Calculated properties

Q: What does PBE give for Ni2 Pt1 Ru1 Si4 (Pm) (+1.6% isotropic strain within the (001) plane)?
A: The theoretical band gap is 0.00 eV.

Task: estimate the optB88-vdW result for C15 HfNi2 (Fd-3m).
Answer: theoretical band gap 0.00 eV

Q: What does GW (G₀W₀@PBE) give for As1 In2 P1 (P-4m2)?
A: The theoretical band gap is 0.60 eV.

Task: estimate the r2SCAN result for AlBN2 (Amm2) (at 1 GPa).
Answer: theoretical band gap 3.13 eV

Task: estimate the HSE06@PBE result for O2 Sn1 Zn1 (P4mm).
Answer: theoretical band gap 2.23 eV

Q: What does GLLB-SC give for titanium(IV) oxide (TiO₂) (P4₂/nmc)?
A: The theoretical band gap is 4.52 eV.
Measurements on TiO2 (phase not stated) find a band gap of 3.0 eV (bulk).

Task: estimate the AM05 result for Al4 Cu1 Rh1 (I422) (under uniaxial strain of -2% in the [110] direction).
Answer: theoretical band gap 0.00 eV

Task: estimate the PBE result for Ba2 O6 Sc1 Ta1 (P4/mmm).
Answer: theoretical band gap 1.10 eV
Measurements on Ba2 O6 Sc1 Ta1 (Fm-3m) find a band gap of 4.66 eV (powder, diffuse reflectance).

Q: What does PBEsol give for Co1 Ru1 (Pm)?
A: The theoretical band gap is 0.00 eV.

Q: What does HSE06 give for wurtzite aluminum monophosphide (P6₃mc)?
A: The theoretical band gap is 2.70 eV.
In experiments on AlP (sphalerite, F-43m), the band gap is 2.5 eV (298 K).

Task: estimate the r2SCAN0 result for Cd3HgTe4 (R3m).
Answer: theoretical band gap 1.71 eV
In experiments on Cd0.75Hg0.25Te (alloy, F-43m), the optical gap is 1.15 eV (film, electrodeposited as x = 0.72, annealed at 300 C with Hg loss, optical absorption).

Q: What does HSEsol give for Hf1 S2 Se2 Sn1 (Pm) (+0.8% isotropic strain within the (100) plane)?
A: The theoretical band gap is 0.00 eV.

Task: estimate the PBE result for Li2 Rb2 Se3 Te1 (P3m1) (external pressure of 0.5 GPa).
Answer: theoretical band gap 0.65 eV

Q: What does PBEsol give for Ba1 Cu1 O4 Sn1 (I4mm)?
A: The theoretical band gap is 0.00 eV.

Q: What does PBE give for Co1 Ge2 Si2 Zr1 (C2)?
A: The theoretical band gap is 0.00 eV.

Q: What does LDA give for Al1 In3 Sb4 (Cm) (remark: doubtful: the gap is so narrow that the bands may be crossed or inverted)?
A: The theoretical band gap is 0.13 eV.

Q: What does PBE give for C1 Mo1 N2 Zr2 (P3m1) (external pressure of 6 GPa)?
A: The theoretical band gap is 0.00 eV.

Q: What does HSE06@PBE give for CSiO4 (P-6m2)?
A: The theoretical band gap is 7.42 eV.

Q: What does HSE06@PBE give for Ga4 Se3 Te1 (P3m1) (-0.5% isotropic strain within the (0001) plane)?
A: The theoretical band gap is 1.22 eV.

Task: estimate the PBEsol result for Ge1 Ni4 Si1 (Pmn2₁) (uniaxial strain ∥ [010]: +2%, transverse dimensions constant).
Answer: theoretical band gap 0.00 eV

Q: What does rev-vdW-DF2 give for Ag1 Li2 Sn1 (F-43m)?
A: The theoretical band gap is 0.00 eV.

Q: What does LDA give for O1 Pb2 S1 (P-4m2)?
A: The theoretical band gap is 0.18 eV.

Q: What does RPBE give for NaC (I41/acd)?
A: The theoretical band gap is 3.56 eV.

Task: estimate the r2SCAN result for strontium hafnium sulfide (SrHfS₃) (P4mm).
Answer: theoretical band gap 1.05 eV